HfW2TiSi4 (No. 6), +1% biaxial strain in (001), no Poisson relaxation by DFT-PBEsol -> average DOS within approximately ±0.2 eV of the Fermi level 0.333 states/eV per atom, strain-induced change in total energy 3.904 meV per atom, mean in-plane stress (negative in compression) 4.398 GPa
TiS2 (No. 164), under biaxial strain of -1.5% in the (0001) plane by LDA (VWN) -> average DOS within approximately ±0.2 eV of the Fermi level 0.228 states/eV per atom, average electron speed at the Fermi level 3.949 10⁵ m/s
SnSSe (No. 187) by revPBE -> average DOS within approximately ±0.2 eV of the Fermi level 0.412 states/eV per atom
BiTaSe4 (No. 65) by DFT-r2SCAN -> average DOS within approximately ±0.2 eV of the Fermi level 0.160 states/eV per atom
CsCl-type AgZn by DFT-PBEsol -> average DOS within approximately ±0.2 eV of the Fermi level 0.240 states/eV per atom, average electron speed at the Fermi level 14.15 10⁵ m/s, modulus of rigidity (Hill average) 32.52 GPa, Hill-averaged Young's modulus 89.65 GPa
GeVCSn (No. 25), constrained to the GeSiCSn lattice by optB86b-vdW -> average DOS within approximately ±0.2 eV of the Fermi level 0.612 states/eV per atom, average electron speed at the Fermi level 3.838 10⁵ m/s
Ga3NSb2 (No. 71) by DFT (LDA) -> average DOS within approximately ±0.2 eV of the Fermi level 0.289 states/eV per atom
1T-PtSe2 (P-3m1), -3% biaxial strain in the (0001) plane by vdW-DF-cx -> average DOS within approximately ±0.2 eV of the Fermi level 0.232 states/eV per atom, average electron speed at the Fermi level 4.111 10⁵ m/s, strain-induced change in total energy 21.14 meV per atom, mean in-plane stress (negative in compression) -5.531 GPa
Sr2RuTaO6 (P4/mmm) by DFT-PBEsol -> average DOS within approximately ±0.2 eV of the Fermi level 0.269 states/eV per atom, spin polarization near the Fermi level -33.53 %, maximum atom-resolved spin moment 0.587 μ_B
Ti2CoCu (No. 123), +1% uniaxial strain parallel to [100] by DFT-PBE -> average DOS within approximately ±0.2 eV of the Fermi level 1.168 states/eV per atom, average electron speed at the Fermi level 2.680 10⁵ m/s
NbWSe3Te (No. 156), under biaxial strain of +2% in the (0001) plane by vdW-DF -> average DOS within approximately ±0.2 eV of the Fermi level 0.540 states/eV per atom
AuSbS2 (No. 166) by RPBE -> average DOS within approximately ±0.2 eV of the Fermi level 0.283 states/eV per atom, average electron speed at the Fermi level 6.949 10⁵ m/s
PbCaVO4 (I4mm) by DFT-PBEsol -> average DOS within approximately ±0.2 eV of the Fermi level 0.282 states/eV per atom, spin polarization near the Fermi level 82.21 %, maximum atom-resolved spin moment 0.802 μ_B
NiAs-type NiTe by PW91 -> average DOS within approximately ±0.2 eV of the Fermi level 0.633 states/eV per atom, average electron speed at the Fermi level 4.743 10⁵ m/s
Mn2CuCoGe2 (No. 187), ε = +1.6% along [1-100], all other strain components zero by DFT-PBE -> average DOS within approximately ±0.2 eV of the Fermi level 0.728 states/eV per atom, spin polarization near the Fermi level -15.01 %, maximum atom-resolved spin moment 2.933 μ_B, strain-induced change in total energy 1.998 meV per atom, uniaxial stress σ (positive in tension) 3.502 GPa
Mo2Co2Ni (No. 139) by DFT (LDA) -> average DOS within approximately ±0.2 eV of the Fermi level 1.227 states/eV per atom, spin polarization near the Fermi level -47.15 %, maximum atom-resolved spin moment 0.933 μ_B
Ti2TaVSi4 (No. 47) by revTPSS -> average DOS within approximately ±0.2 eV of the Fermi level 0.532 states/eV per atom
Sr2CuWO6 (No. 225) by DFT-PBEsol -> average DOS within approximately ±0.2 eV of the Fermi level 0.194 states/eV per atom, spin polarization near the Fermi level -90.43 %, maximum atom-resolved spin moment 0.633 μ_B; vs expt.: Sr2CuWO6 (I4/m): ordered moment 0.57 μB (for Cu, 3 K, high-flux neutron powder diffraction)
TiSi2C3 (No. 156), at 20 GPa by DFT (LDA) -> average DOS within approximately ±0.2 eV of the Fermi level 0.306 states/eV per atom
delta-WN by DFT-PBE -> average DOS within approximately ±0.2 eV of the Fermi level 0.498 states/eV per atom, average electron speed at the Fermi level 7.206 10⁵ m/s
GdCuAl (No. 186), constrained to the GdCuSn lattice by DFT-PBE -> average DOS within approximately ±0.2 eV of the Fermi level 0.940 states/eV per atom, spin polarization near the Fermi level 2.61 %, maximum atom-resolved spin moment 6.851 μ_B
WMoO5 (No. 38), under biaxial strain of +1.2% in the (001) plane by DFT-r2SCAN -> average DOS within approximately ±0.2 eV of the Fermi level 0.329 states/eV per atom, strain-induced change in total energy 6.089 meV per atom, mean in-plane stress (negative in compression) 6.195 GPa
InNaO (No. 123) by DFT-PBE -> average DOS within approximately ±0.2 eV of the Fermi level 0.220 states/eV per atom, average electron speed at the Fermi level 5.291 10⁵ m/s
Pd (Im-3m) by DFT-PBE -> average DOS within approximately ±0.2 eV of the Fermi level 1.342 states/eV per atom, average electron speed at the Fermi level 4.562 10⁵ m/s, E − E_hcp 12.14 meV per atom